Simulation summary

When Rh5B4 in P63/mmc is calculated with DFT-r2SCAN (remark: doubtful), the density of states N(E) averaged over approximately E_F ± 0.4 eV is 0.314 states/eV per atom.
When CoNiCu2 in Pmm2 (+1% uniaxial strain along [100]) is calculated with MACE-MPA-0 (machine-learned potential), the V/N is 11 A^3/atom.
We ran DFT-HSE06 on tetragonal TiBiAl2O6 in P4/mmm and found that its maximum local spin moment is 0.896 μB.
When tetragonal Ti2CN in P4/mmm (at 4 GPa) is calculated with GFN1-xTB (tight binding) (remark: without LO-TO splitting), the maximum zone-center phonon frequency (no LO-TO splitting) is 520 cm-1.
When TiO2 in P3121 (+2.4% biaxial strain in the (0001) plane) is calculated with MACE-MPA-0 (machine-learned potential), the strain energy is 4.206 meV atom⁻¹ and the avg. in-plane stress (+ = tension) is 0.630 GPa.
When HfN in F-43m is calculated with DFT-r2SCAN (remark: doubtful), the mean Fermi speed is 7.866 10⁵ m/s.
We ran revPBE on open-framework silicon (Si24) in Cmcm and found that its computed E_gap is 0.6 eV. When it is measured, the band gap is 1.29 eV (powder, optical absorption edge).
We ran DFT-r2SCAN on trigonal Cs2CuAlCl6 in P-3m1 and found that its computed E_gap is 2.8 eV.
We ran DFT-PBEsol on monoclinic KNaH2O2 in Pm and found that its computed E_gap is 2.8 eV.
When monoclinic V6O7F5 in C2 is calculated with DFT-PBEsol, the theoretical density is 4.500 g/cm³, the mean distance to the closest neighbouring atom is 1.912 Å, the a is 6.452 Å, the length of lattice vector b is 6.573 Å, the lattice parameter c is 8.921 Å and the conventional-cell β is 90.38 °.
When orthorhombic hafnium germanate in Cmmm is calculated with SCAN, the m_h* (harmonic average over directions) is 1.726 m_0.
We ran DFT-PBE on In3Ga2Al3N8 in P3m1 and found that its V/N is 13 A^3/atom.
When orthorhombic silica in Ima2 is calculated with DFT-PBEsol (remark: doubtful), the a is 9.978 Å, the length of lattice vector b is 8.527 Å and the lattice parameter c is 5.104 Å.
We ran PBE+D3(BJ) on CaMg2Bi2 in P-3m1 (+0.5% biaxial strain in the (0001) plane) and found that its min. optical phonon freq. at Γ (imag. as negative) is 61.62 cm-1.
We ran PET-OMAD-S (machine-learned potential) on TiW6 in Fmmm and found that its V/N is 16 A^3/atom.
We ran DFT-r2SCAN on tetragonal ZrHfN2 in P4/mmm and found that its min. optical phonon freq. at Γ (imag. as negative) is 175.9 cm-1.
We ran PBE0 on tetragonal lead titanate in P4mm (-1% biaxial strain in the (110) plane) and found that its computed E_gap is 3.9 eV.
We ran SevenNet-0+D3(BJ) (machine-learned potential) on rhombohedral Hf2ZrS6 in R-3 (+2% biaxial strain in the (0001) plane, other dimensions held) and found that its min. optical phonon freq. at Γ (imag. as negative) is 61.96 cm-1.
We ran DFT (LDA) on hexagonal tin telluride in P63/mmc (started as wurtzite) and found that its energy difference ΔE vs. the rock salt (B1) structure is 193.3 meV atom⁻¹.
We ran PET-OMAD-S (machine-learned potential) on a 2D form of Ge2PBr (+2% biaxial strain in its plane) and found that its min. optical phonon freq. at Γ (imag. as negative) is 36.66 cm-1.
When beta′-AgZn in Pm-3m is calculated with CHGNet 0.3.0 (machine-learned potential), the V/N is 16 A^3/atom. Experiment gives AgZn (Pm-3m) a volume of 15.72 Å³/atom (diffraction).
We ran DFT (LDA) on a 2D form of Hf2TiS6 and found that its ionisation energy is 6.3 eV.
When HfWO4 in Cmmm is calculated with r2SCAN+rVV10, the density of states N(E) averaged over approximately E_F ± 0.2 eV is 0.739 states/eV per atom.
When WSeTe in P63mc is calculated with GW (G₀W₀@PBE), the computed min. direct gap is 1.642 eV.